We ran PET-MAD-S 1.6+D3(BJ) (machine-learned potential) on In5Ga3Se7S (space group P3m1) (remark: without LO-TO splitting) and found that its maximum zone-center phonon frequency (no LO-TO splitting) is 303 1/cm. When Pb2BiInS5 (space group Cmc21) is calculated with LAK (remark: doubtful: it includes the strain energy of another functional's geometry), the ΔE_f is -0.70 eV atom⁻¹. We ran HSE on Ta3Mn5Co3Zn (space group P3m1) and found that its calculated E_g is 0.00 eV. When Zr5Ni4Al (space group P4/m) (-1.6% uniaxial strain along [110]) is calculated with MACE-MPA-0 (machine-learned potential), the mean atomic volume is 17.1 Å³ per atom. We ran HSE on PdNi7Ge4 (space group P-3m1) and found that its ΔE_f is -0.34 eV atom⁻¹. We ran HSE on AgAuNiSn (space group P3m1) and found that its K_0 is 93 GPa. We ran r2SCAN-L on Sc3Pt2In (space group P4/mmm) and found that its density of states N(E) averaged over approximately E_F ± 0.2 eV is 0.642 states/eV per atom. We ran DFT-LDA on UCr2 (space group Imma) (remark: without LO-TO splitting) and found that its maximum zone-center phonon frequency (no LO-TO splitting) is 370 1/cm. When ordered Si1.5Ge0.5C (space group Cm) (-1.5% biaxial strain in the (001) plane) is calculated with GGA-PBEsol, the length of lattice vector a is 17.12 Å, the unit-cell edge length b is 3.184 Å, the unit cell dimension c is 5.962 Å, the D_calc is 3.877 g/cc, the nearest-neighbor distance averaged over all atoms is 1.958 Å and the minimum distance from C to its nearest neighbors is 1.865 Å. We ran LAK on HfRh2Cu (space group P4/mmm) and found that its mean atomic volume is 15.3 Å³ per atom. When Ti6IrBi (space group Pm-3) is calculated with GGA-PBEsol (remark: without LO-TO splitting), the maximum zone-center phonon frequency (no LO-TO splitting) is 309 1/cm. When ScHf2TaC4 (space group P2/m) is calculated with HSE (remark: doubtful: it includes the strain energy of another functional's geometry), the ΔE_f is -0.94 eV atom⁻¹. When Rh2O3(II)-type Fe2O3 (space group Pbcn) (-2.25% biaxial strain in the (100) plane) is calculated with rigid-ion Morse (force field), the mean atomic volume is 9.0 Å³ per atom. Measurements on unstrained Fe2O3 (R-3c) find a volume of 10.06 Å³/atom (diffraction). We ran SCAN+rVV10 on CO2 (space group P42/mnm) (started as P42/mnm) and found that its ΔE_f is -1.36 eV atom⁻¹. When Zr5Ru4In (space group P4/mmm) (-1.2% uniaxial strain along [100]) is calculated with HSE, the mean atomic volume is 18.0 Å³ per atom. We ran r²SCAN on Ce2Rh3Al (space group R-3m) (on the lattice of La2Rh3Al) (remark: doubtful) and found that its G_Hill is 37.35 GPa, its modulus of elasticity (Hill average) is 97.34 GPa, its elastic constant C11 is 161.5 GPa, its elastic constant C12 is 29.57 GPa, its elastic constant C13 is 47.45 GPa and its elastic constant C33 is 171.9 GPa.